With LDA (VWN), we obtain for TaMoCo6 (space group P-6m2) a theoretical energy gap of 0.00 eV.

Calculations on Pd2Ta3Zn (space group No. 99) with PBEsol yield a density of states N(E) averaged over approximately E_F ± 0.2 eV of 0.749 states/eV per atom, a Drude plasma energy ħω_p averaged over directions of 4.505 eV, an unscreened plasma energy in the basal plane of 5.117 eV, a free-carrier plasma energy in the c direction of 2.917 eV, a directionally averaged resistivity–mean free path product of 10.07 10⁻¹⁶ Ω m² and a (ρλ)_ab of 7.751 10⁻¹⁶ Ω m².

Calculations on Bi2NaO6Ta (space group No. 146) ((10-10) in-plane biaxial strain of +3%) with PBEsol yield a wavenumber of the lowest-lying optical phonon at the Brillouin zone centre (negative if imaginary) of 75.96 cm^-1, a relative permittivity ε_r (electronic contribution, averaged over directions) of 5.434 and a directionally averaged long-wavelength refractive index of 2.331.

Calculations on TiNiGa (space group I4mm) with PBEsol (remark: without LO-TO splitting) yield a highest optical phonon frequency at Γ of 263 cm^-1.

With HSE06, we obtain for Ta5Mo (space group P-3m1) a wavenumber of the lowest-lying optical phonon at the Brillouin zone centre (negative if imaginary) of 102.6 cm^-1.

With MACE-MPA-0 (machine-learned potential), we obtain for BaClO2Sb (space group No. 63) a V/N of 21.9 Å³/atom. In the lab, BaClO2Sb (Cmcm) shows a volume of 20.63 Å³/atom (diffraction).

Calculations on KRbSSe (space group No. 156) with SCAN yield a V/N of 34.5 Å³/atom.

Calculations on Cl4PdSr (space group No. 140) with HSEsol yield a Θ_D (elastic) of 233.5 K.

With r2SCAN, we obtain for AgPd5Si (space group No. 123) a V/N of 15.4 Å³/atom.

With PET-OMat-S (machine-learned potential), we obtain for α-IrV (-2.4% [010] uniaxial strain) (remark: without LO-TO splitting) a highest optical phonon frequency at Γ of 306 cm^-1.

Calculations on LuAg2In (space group Fm-3m) with LDA+SOC (remark: doubtful: it includes the strain energy of another functional's geometry) yield a formation enthalpy of -0.35 eV/atom.

Calculations on Al3CuNiPt (space group No. 156) (-1.2% [1-100] uniaxial strain) with r2SCAN (remark: doubtful) yield an energy difference ΔE with respect to the unstrained lattice of 0.644 meV/atom.